Computed values

Calculations on a (1 1 0)-oriented surface of monoclinic Ta2S3 in P21/m, #11 (5.7 Å thick film) with HSE03 yield a theoretical minimum direct band gap of 0.375 eV. With r2SCAN+SOC, we obtain for a 2D form of monoclinic Bi2Sb2Ga2Te9 in C2/m, #12 (number of layers: 1) a theoretical minimum direct band gap of 0.486 eV. Calculations on the (11-20) surface of CsCaSbBr6 in P312 (14.7 Å film) with optB88-vdW yield a theoretical minimum direct band gap of 2.965 eV. With HISS+SOC, we obtain for a (10-11)-oriented surface of trigonal Hf2CN4 in P-3m1, #164 (11.3 Å thick film) a theoretical minimum direct band gap of 4.497 eV. Calculations on trigonal NaRhS2 in P-3m1, #164 with GW (G0W0@r2SCAN) yield a theoretical minimum direct band gap of 1.854 eV. With HSE12s, we obtain for a sheet of ZrSn2S2Se4 in Cm (2 layers) a theoretical minimum direct band gap of 1.674 eV. With hybrid DFT (HSE06), we obtain for a (1 0 0)-oriented surface of orthorhombic BeZn2SSe2 in Imm2, #44 (3.8 Å thick film) a theoretical minimum direct band gap of 3.813 eV. Calculations on rhombohedral TiP2S6 in R3, #146 with HSE06+D3 yield a theoretical minimum direct band gap of 2.335 eV and a reciprocal of the direction-averaged inverse hole effective mass of 1.267 mₑ. With DFT (r2SCAN), we obtain for orthorhombic FrPbBi in Imm2, #44 a theoretical minimum direct band gap of 0.758 eV. With HSEsol, we obtain for a (11-20)-oriented surface of hexagonal CsRbLa2O4 in P-6m2, #187 (9.3 Å thick film) a theoretical minimum direct band gap of 2.617 eV. With N12, we obtain for the (11-20) surface of InAl3Sb4 in R3m (6.6 Å film) (remark: doubtful: the gap is so narrow that the bands may be crossed or inverted) a theoretical minimum direct band gap of 0.263 eV. Experiment gives Al0.5In0.5N (alloy, wurtzite, P63mc) an optical gap of 2.56 eV (film, sputtered on sapphire, degenerate n-type 10^20-10^21 cm-3, Burstein-Moss shifted). Calculations on a (0 1 0)-oriented surface of orthorhombic InAlN2 in Pna21, #33 (10.0 Å thick film) with DFT-PBEsol yield a theoretical minimum direct band gap of 1.295 eV. Calculations on a (11-20)-oriented surface of rhombohedral SnGe4S2Se3 in R3m, #160 (5.9 Å thick film) with HISS (remark: doubtful: the cells may differ in a second way, such as a distortion that only some of them made, so their differences needn't come from the stated change) yield a theoretical minimum direct band gap of 1.073 eV. Measurements on bulk CdF2 (Fm-3m) find a smallest direct gap of 8.7 eV. Calculations on a (1 1 0)-oriented surface of tetragonal CdF2 in P42/mnm, #136 (18.1 Å thick film) with HSEsol+SOC yield a theoretical minimum direct band gap of 4.295 eV. Calculations on a (11-20)-oriented surface of rhombohedral BaSrNCl in R3m, #160 (3.9 Å thick film) with r2SCAN+D4+SOC yield a theoretical minimum direct band gap of 1.316 eV. Calculations on monoclinic Li5CuO4 in C2/m, #12 with DFT (r2SCAN) yield a theoretical minimum direct band gap of 1.621 eV. Calculations on the (001) surface of α-cristobalite BeF2 in P41212 (9.9 Å film) with hybrid DFT (HSE06) yield a theoretical minimum direct band gap of 8.983 eV. Calculations on a (1 0 0)-oriented surface of orthorhombic In3N2P in Imm2, #44 (3.7 Å thick film) with hybrid DFT (HSE06) yield a theoretical minimum direct band gap of 2.595 eV. Calculations on the (010) surface of CsVO3 in Pbcm (12.1 Å film) with hybrid DFT (HSE06) yield a theoretical minimum direct band gap of 4.571 eV. Experiment gives bulk PbSeO4 (P21/c) a band gap of 4.3 eV (powder, diffuse reflectance). With r2SCAN+rVV10, we obtain for a (0 0 1)-oriented surface of monazite-type PbSeO4 (3.5 Å thick film) a theoretical minimum direct band gap of 4.570 eV. With DFT-PBEsol, we obtain for a (0 1 0)-oriented surface of monoclinic OsBiSe in P21/c, #14 (12.8 Å thick film) a theoretical minimum direct band gap of 0.356 eV. Calculations on the (100) surface of BaNiAuP in P4/nmm (3.9 Å film) with hybrid DFT (HSE06) yield a theoretical minimum direct band gap of 0.838 eV. Calculations on a (11-20)-oriented surface of rhombohedral MgS2 in R-3m, #166 (7.9 Å thick film) with DFT-PBEsol yield a theoretical minimum direct band gap of 1.316 eV. With DFT-PBEsol, we obtain for orthorhombic BiAlO3 in Pnma, #62 a theoretical minimum direct band gap of 2.697 eV.